Calculated properties

Compound  Symmetry  Case  Method  Remark  Result  experiment
Au5Sn  #155  -  LDA  -  volume 17.4 Å³ per atom  volume 17.88 Å³/atom (diffraction)
TlGaSeTe  #187  -  LDA  doubtful  elastic tensor component C44 9.11 GPa; Poisson's ratio (Hill) 0.297  -
NbVO4  I41md  -3% uniaxial strain along [001]  GGA-PBE  -  net spin moment 0.33 μ_B/atom  -
YSc4InN6  #99  -  GGA-PBEsol  -  formation enthalpy -1.64 eV atom⁻¹  -